Crystal; Space group; System; Functional; Remark; Result; lab value
Ca1 K1 Nb1 O6 W1; F-43m, no. 216; -; LAK; -; mean density of states in a window of roughly ±0.2 eV centred on E_F 0.240 states/eV per atom; -
Al1 O3 Sc1; C2/m, no. 12; -1.5% uniaxial strain along [100]; PET-OMat-S+D3(BJ) (machine-learned potential); -; volume per atom 11.2 Å3/atom; unstrained Al1 O3 Sc1 (Pnma): volume = 9.30 Å³/atom (283 K, diffraction)
Ge3 Si1; P3m1, no. 156; -2.25% biaxial strain in the (0001) plane; DFT-PBEsol; doubtful; E(ε) − E(0) 13.76 meV/atom; -
Re2 Ta1 Ti1; Pmmm, no. 47; -; DFT (LDA); -; formation enthalpy -0.27 eV/atom; -
B13C2; R-3m; -1.5% biaxial strain in the (10-10) plane; DFT-PBEsol; -; mean density of states in a window of roughly ±0.4 eV centred on E_F 0.198 states/eV per atom; -
La1 Lu1 O6 Y2; Cm, no. 8; -0.75% biaxial strain in the (100) plane; DFT-PBE; -; "longest O–neighbour distance in the first coordination sphere 2.552 Å; strain component in the direction normal to (100) 0.824 %"; -
Re2 S1 Te3; -; 2D sheet; DFT-PBE; -; mean density of states in a window of roughly ±0.2 eV centred on E_F 0.231 states/eV per atom; -
Fe3 Ni1 Pd1 Pt1; Pmm2, no. 25; -; DFT-PBE; -; "mean density of states in a window of roughly ±0.2 eV centred on E_F 0.608 states/eV per atom; spin polarisation in the vicinity of the Fermi level -48.81 %; maximum spin magnetic moment on a single atom 2.937 μ_B"; -